At the GGA-PBEsol level, Sc2ZrAs2SeS [No. 47] (1 + 1 superlattice) shows an energy of formation of -1.32 eV/atom. As measured, HfNi2 (Fd-3m) has a = 6.906 Å (diffraction). According to GGA-PBE, C15 HfNi2 has a lattice constant a of 6.927 Å, a density of 11.82 g/cm³, a mean distance to the nearest neighbour of 2.590 Å and a mean distance from Ni to its 6 nearest neighbours of 2.449 Å. According to GGA-PBEsol, ZrTiGe2 [No. 51] has a volume of 17.1 Å³/atom. According to GGA-PBEsol, TaNbC2 [No. 187] has a density of 10.90 g/cm³, a mean distance to the nearest neighbour of 2.256 Å, a lattice constant a of 3.028 Å, a lattice constant c of 5.713 Å and a mean distance from C to its 6 nearest neighbours of 2.258 Å. At the DFT-LDA level, a free-standing 2D crystal of Pt2STe (two layers, parallel, S over Pt) (remark: doubtful) shows a work function of 4.82 eV. At the GGA-PBE level, CrFeN2 [No. 156] shows a density of states within about 0.4 eV of the Fermi level of 0.729 states/eV per atom, a spin polarisation near the Fermi level of 3.78 % and a largest spin moment on one atom of 1.723 μB. According to SevenNet-0 (machine-learned potential), NiAgCu2 [No. 123] has a volume of 13.1 Å³/atom. According to PET-OMAD-S (machine-learned potential), Ti2MoWCN [Imm2] (1 + 1 superlattice) has a volume of 12.2 Å³/atom. At the DFT-LDA level, MgCdSi2As4 [No. 82] (remark: doubtful: it includes the strain energy of another functional's geometry) shows an energy of formation of -0.20 eV/atom. At the GGA-PBEsol level, CsRbAu2Te2 [No. 10] (2 + 2 superlattice) shows a mean electron mass of 0.37 m_e. At the HSE06@PBE level, a free-standing 2D crystal of WSTe (two layers, parallel, S over W) shows a calculated band gap of 0.65 eV. When Cr (Im-3m) is measured, the volume is 11.99 Å³/atom (diffraction). At the SevenNet-0 (machine-learned potential) level, Cr [Im-3m] shows a volume of 11.6 Å³/atom.